{"formula": "Ag2 Cd1 Sn1 Te4", "sg": "I-42m", "xc": "PBEsol", "formation energy [eV/atom]": -0.16}
{"formula": "Au1 Cu1 Ge2 Y2", "sg": "P3m1", "xc": "AM05", "volume [Å³/atom]": 19.3}
{"formula": "C1 Co3 Sc1", "sg": "Pm-3m", "case": "on the lattice of ScRh3C", "xc": "GAM", "density of states within about 0.2 eV of the Fermi level [states/eV per atom]": 1.324, "spin polarisation near the Fermi level [%]": -63.21, "largest spin moment on one atom [μB]": 1.560}
{"formula": "K1 Mg1 Na1 P2 Zn1", "sg": "Pmm2", "xc": "r2SCAN", "static dielectric constant": 14.1}
{"formula": "Ag2 At6 Cu1 Li3", "sg": "P31m", "xc": "r2SCAN", "density [g/cm³]": 5.994, "mean distance to the nearest neighbour [Å]": 2.806, "lattice constant a [Å]": 8.111, "lattice constant c [Å]": 7.586, "mean distance from the Cu site to its 4 nearest neighbours [Å]": 2.711}
{"formula": "B3 K1 S5", "sg": "P1", "case": "+1.2% uniaxial strain along [010]", "xc": "PBEsol", "calculated smallest direct gap [eV]": 2.500}
{"formula": "Sr1 Tl1", "sg": "Pm-3m", "xc": "PBEsol", "density of states within about 0.2 eV of the Fermi level [states/eV per atom]": 0.567, "mean Fermi velocity [10⁵ m/s]": 7.775, "shear modulus (Hill average) [GPa]": 17.62, "Young's modulus (Hill average) [GPa]": 44.19, "elastic constant C11 [GPa]": 42.66, "elastic constant C12 [GPa]": 23.56}
{"formula": "ilmenite CdSnO3", "sg": "R-3", "xc": "PET-OMAD-S (machine-learned potential)", "volume [Å³/atom]": 13.0}
{"formula": "Au1 Pt1 Ru1 Ti1", "sg": "Pmmm", "xc": "PBEsol", "formation energy [eV/atom]": -0.48}
{"formula": "Al1 In2 Ti3", "sg": "P4/mmm", "xc": "r²SCAN+SOC", "volume [Å³/atom]": 18.0}
{"formula": "ScS", "sg": "P63/mmc", "xc": "LDA", "density of states within about 0.2 eV of the Fermi level [states/eV per atom]": 0.590, "mean Fermi velocity [10⁵ m/s]": 4.067}
{"formula": "C4 Ge1 Pb1 Si4", "sg": "Cm", "xc": "LDA", "density of states within about 0.2 eV of the Fermi level [states/eV per atom]": 0.135}
{"formula": "Bi1 La1 Ni1", "sg": "F-43m", "case": "+1.2% shear strain between [001] and [110]", "xc": "r2SCAN", "remark": "without LO-TO splitting", "highest zone-center phonon frequency [cm-1]": 139}
{"formula": "half-Heusler ZrIrSb", "xc": "LDA", "elastic constant C44 [GPa]": 80.74, "Poisson's ratio (Hill average)": 0.306, "longitudinal speed of sound in a polycrystal [km/s]": 4.991, "transverse speed of sound in a polycrystal [km/s]": 2.638, "elastic Debye temperature [K]": 322.4, "measured": "longitudinal speed of sound = 4.479 km/s (polycrystal, 97% dense, 295 K, ultrasonic measurement), transverse speed of sound = 2.486 km/s (polycrystal, 97% dense, 295 K, ultrasonic measurement), Debye temperature = 297 K (polycrystal, 97% dense, from elastic constants, from ultrasonic sound speeds)"}
{"formula": "KYO2", "sg": "P63/mmc", "xc": "PBE0", "calculated band gap [eV]": 6.45}
{"formula": "Nb1 Pt2 Rh2 V1 Zn2", "sg": "C222", "xc": "r²SCAN+D3(BJ)-ATM", "volume [Å³/atom]": 14.3}
{"formula": "Pt5 Rh1", "sg": "Cmmm", "case": "+3% biaxial strain in the (010) plane", "xc": "MACE-MPA-0 (machine-learned potential)", "remark": "without LO-TO splitting", "highest zone-center phonon frequency [cm-1]": 179}
{"formula": "Cu2 Lu1 O2 S2 Sc1", "sg": "P4mm", "xc": "B1WC", "calculated smallest direct gap [eV]": 2.504}
{"formula": "Li5Pd", "sg": "P-62m", "xc": "PET-MAD-S 1.6 (machine-learned potential)", "lowest optical phonon at the zone centre (negative if imaginary) [cm⁻¹]": 132.0}
{"formula": "Mg3 Se4 Te2 Zn3", "sg": "P3m1", "xc": "r²SCAN+rVV10", "formation energy [eV/atom]": -1.01}
{"formula": "Ag2 Ga1 Lu1 S4", "sg": "I-4", "xc": "HSE12s", "lowest optical phonon at the zone centre (negative if imaginary) [cm⁻¹]": 38.09}
{"formula": "Sc2GeS4", "sg": "C2/m", "xc": "PBEsol", "hole mass (harmonic mean over directions) [m_e]": 0.675, "shear modulus (Hill average) [GPa]": 32.88, "Young's modulus (Hill average) [GPa]": 83.34, "Poisson's ratio (Hill average)": 0.267, "longitudinal speed of sound in a polycrystal [km/s]": 5.600}
{"formula": "Ag2 Ga1 In1 O4", "sg": "Pmma", "xc": "PET-OMat-S (machine-learned potential)", "shear modulus (Hill average) [GPa]": 35.21, "Young's modulus (Hill average) [GPa]": 95.91, "Poisson's ratio (Hill average)": 0.362, "longitudinal speed of sound in a polycrystal [km/s]": 4.849, "transverse speed of sound in a polycrystal [km/s]": 2.256, "elastic Debye temperature [K]": 314.4}
{"formula": "Rb4 S1 Se3", "sg": "P3m1", "xc": "PBE0", "bulk modulus [GPa]": 13}
{"formula": "Au1 Mg1 Pd1 Zn1", "sg": "F-43m", "xc": "PBEsol", "formation energy [eV/atom]": -0.53}
{"formula": "LaGeS", "sg": "P4/nmm", "xc": "rev-vdW-DF2", "density of states within about 0.2 eV of the Fermi level [states/eV per atom]": 0.485}
{"formula": "S2 Se4 Ti3", "sg": "P-3m1", "xc": "TM", "density of states within about 0.2 eV of the Fermi level [states/eV per atom]": 0.268}
{"formula": "MoRu3Co2", "sg": "P-6m2", "xc": "PBEsol", "transverse speed of sound in a polycrystal [km/s]": 3.559, "elastic Debye temperature [K]": 505.8}
{"formula": "Rh2 Ti1", "sg": "Cmmm", "case": "+1% biaxial strain in the (001) plane", "xc": "BLYP", "density of states within about 0.2 eV of the Fermi level [states/eV per atom]": 0.761, "energy relative to the unstrained cell [meV/atom]": 2.392, "mean in-plane stress, positive in tension [GPa]": 2.360}
{"formula": "TaMoN", "sg": "P4/nmm", "xc": "r²SCAN+SOC", "volume [Å³/atom]": 12.3, "measured": "volume = 12.34 Å³/atom (diffraction)"}
{"formula": "MgAc2O4", "sg": "I4/mmm", "xc": "PBEsol", "bulk modulus [GPa]": 141}
{"formula": "AlCoRhNi", "sg": "Pmmm", "xc": "r2SCAN", "remark": "doubtful", "lowest optical phonon at the zone centre (negative if imaginary) [cm⁻¹]": 169.8}